Calculated properties

* CaGaRh$_2$Si in I4mm, #107, pressurized to 5 GPa: r2SCAN (remark: without LO-TO splitting) maximum zone-center phonon frequency (no LO-TO splitting) 391 cm⁻¹
* BeCd$_3$S$_2$Se$_2$ in R3m, #160, -0.5% isotropic strain within the (10$\bar{1}$0) plane: r2SCAN (remark: without LO-TO splitting) maximum zone-center phonon frequency (no LO-TO splitting) 596 cm⁻¹
* Co2N in Pnnm, +1.8% shear strain between [001] and [100]: r2SCAN (remark: without LO-TO splitting) maximum zone-center phonon frequency (no LO-TO splitting) 615 cm⁻¹
* Ge$_2$Si$_2$Sn in R3m, #160: r2SCAN (remark: without LO-TO splitting) maximum zone-center phonon frequency (no LO-TO splitting) 392 cm⁻¹
* PdSb$_2$Sn in Cmmm, #65: PET-MAD-S 1.6 (machine-learned potential) (remark: without LO-TO splitting) maximum zone-center phonon frequency (no LO-TO splitting) 178 cm⁻¹
* CoIrNbRu in Pmmm, #47, pressurized to 4.5 GPa: PBEsol (remark: without LO-TO splitting) maximum zone-center phonon frequency (no LO-TO splitting) 221 cm⁻¹
* CsCl-type CsI in Pm$\bar{3}$m, #221, pressurized to 1 GPa: r2SCAN (remark: without LO-TO splitting) maximum zone-center phonon frequency (no LO-TO splitting) 69 cm⁻¹; vs measured: CsI (Pm-3m) at ambient pressure: highest zone-centre phonon = 63.7 cm⁻¹ (give or take 1.7)
* In2Al2As3Sb in R3m: PBEsol (remark: without LO-TO splitting) maximum zone-center phonon frequency (no LO-TO splitting) 347 cm⁻¹
* CdZn3S3Te in P3m1, +1.5% uniaxial strain along [1-100], other dimensions held: PBEsol (remark: without LO-TO splitting) maximum zone-center phonon frequency (no LO-TO splitting) 326 cm⁻¹
* CaO$_6$PdSb$_2$ in R3, #146: MACE-MPA-0 (machine-learned potential) (remark: without LO-TO splitting) maximum zone-center phonon frequency (no LO-TO splitting) 670 cm⁻¹
* Pd2Ag2Al in I4/mmm: PBEsol (remark: without LO-TO splitting) maximum zone-center phonon frequency (no LO-TO splitting) 337 cm⁻¹
* CaCrF$_6$ in R$\bar{3}$m, #166, keeping the SrCrF$_6$ lattice: PBEsol (remark: without LO-TO splitting) maximum zone-center phonon frequency (no LO-TO splitting) 600 cm⁻¹
* Hg5S4Te in I-4m2: r2SCAN (remark: without LO-TO splitting) maximum zone-center phonon frequency (no LO-TO splitting) 256 cm⁻¹
* O$_6$PbRuTe in P312, #149, +1% isotropic strain within the (0001) plane: PBEsol (remark: without LO-TO splitting) maximum zone-center phonon frequency (no LO-TO splitting) 631 cm⁻¹
* Mg4NiRh in Cmmm: PET-OMat-S (machine-learned potential) (remark: without LO-TO splitting) maximum zone-center phonon frequency (no LO-TO splitting) 305 cm⁻¹
* Al$_2$CO in I$\bar{4}$2d, #122: PET-OMAD-S (machine-learned potential) (remark: without LO-TO splitting) maximum zone-center phonon frequency (no LO-TO splitting) 794 cm⁻¹
* AlAsInSb in R3m, #160: PBEsol (remark: without LO-TO splitting) maximum zone-center phonon frequency (no LO-TO splitting) 344 cm⁻¹
* Al$_3$AsPSb in Cm, #8, +4.5% shear deformation between [010] and [001]: PBEsol (remark: without LO-TO splitting) maximum zone-center phonon frequency (no LO-TO splitting) 415 cm⁻¹
* Heusler AlCu$_2$Ti, under uniaxial strain of +1.5% in the [110] direction: HISS (remark: without LO-TO splitting) maximum zone-center phonon frequency (no LO-TO splitting) 309 cm⁻¹
* ZrNi3B in Pm-3m: r2SCAN (remark: doubtful; without LO-TO splitting) maximum zone-center phonon frequency (no LO-TO splitting) 624 cm⁻¹
* Ga3BAs4 in P-4m2, on the lattice of Ga3BP4: PET-MAD-S 1.6+D3(BJ) (machine-learned potential) (remark: without LO-TO splitting) maximum zone-center phonon frequency (no LO-TO splitting) 649 cm⁻¹
* PdPt5Ag2 in Immm, -0.8% uniaxial strain along [001]: r2SCAN (remark: without LO-TO splitting) maximum zone-center phonon frequency (no LO-TO splitting) 214 cm⁻¹
* Pt$_3$V$_2$Zn in P4/mmm, #123: r2SCAN (remark: without LO-TO splitting) maximum zone-center phonon frequency (no LO-TO splitting) 306 cm⁻¹
* 1T-PdTe$_2$, under uniaxial strain of -0.75% in the [0001] direction: PBEsol (remark: without LO-TO splitting) maximum zone-center phonon frequency (no LO-TO splitting) 185 cm⁻¹
* SO2 in Aea2: r2SCAN+D3(BJ) (remark: without LO-TO splitting) maximum zone-center phonon frequency (no LO-TO splitting) 1322 cm⁻¹; vs measured: highest zone-centre phonon = 1322 cm⁻¹ (infrared absorption)
* As$_3$In$_4$N in Amm2, #38: r2SCAN (remark: without LO-TO splitting) maximum zone-center phonon frequency (no LO-TO splitting) 438 cm⁻¹
* O$_3$Pb$_2$ in P2$_1$/c, #14: r2SCAN (remark: without LO-TO splitting) maximum zone-center phonon frequency (no LO-TO splitting) 565 cm⁻¹
* InGa2BP4 in R3m, +1% biaxial strain in the (0001) plane: PET-OMat-S (machine-learned potential) (remark: without LO-TO splitting) maximum zone-center phonon frequency (no LO-TO splitting) 707 cm⁻¹
* Ca$_3$S$_4$Sr in P4/mmm, #123, [110] axis strained by +1.5%, remaining dimensions unchanged: r2SCAN+D3(BJ) (remark: without LO-TO splitting) maximum zone-center phonon frequency (no LO-TO splitting) 297 cm⁻¹
* Cd$_2$SeTe$_3$Zn$_2$ in P$\bar{4}$m2, #115: MACE-MPA-0 (machine-learned potential) (remark: without LO-TO splitting) maximum zone-center phonon frequency (no LO-TO splitting) 190 cm⁻¹
* Cd$_5$SSe$_5$Zn in R3, #146, (0001) biaxial strain, ε$_∥$ = +1%, ε$_⊥$ = 0: PBEsol (remark: without LO-TO splitting) maximum zone-center phonon frequency (no LO-TO splitting) 263 cm⁻¹
* Y5InN6 in P2/m, +0.8% biaxial strain in the (010) plane: HSE06 (remark: without LO-TO splitting) maximum zone-center phonon frequency (no LO-TO splitting) 585 cm⁻¹